DFT results

Task: estimate the optB86b-vdW result for SbTeI [Pnma, No. 62].
Answer: cell volume per atom 37.7 Å3/atom
Experiment gives SbTeI (C2/m) a volume of 34.63 Å³/atom (diffraction).

Q: What does r2SCAN+rVV10 give for LiLuMgSe3 [R3m, No. 160]?
A: The cell volume per atom is 24.7 Å3/atom.

Task: estimate the DFT-PBE result for Cs4Te [Pm-3m, No. 221].
Answer: cell volume per atom 88.4 Å3/atom

Task: estimate the DFT-PBE result for Ag2BaS2 [P-3m1, No. 164].
Answer: cell volume per atom 24.4 Å3/atom
In the lab, Ag2BaS2 (P-3m1) shows a volume of 23.97 Å³/atom (diffraction).

Task: estimate the DFT-PBE result for SrCa2Br6 [C2/m, No. 12].
Answer: cell volume per atom 39.2 Å3/atom

Task: estimate the DFT-r2SCAN result for MgZr2SiSb2 [P-4m2, No. 115].
Answer: cell volume per atom 22.2 Å3/atom

Task: estimate the DFT-PBEsol result for ScBeCH [R-3m, No. 166].
Answer: cell volume per atom 8.9 Å3/atom

Q: What does DFT-PBE give for Zr2FeAl3 [R-3m, No. 166]?
A: The cell volume per atom is 16.9 Å3/atom.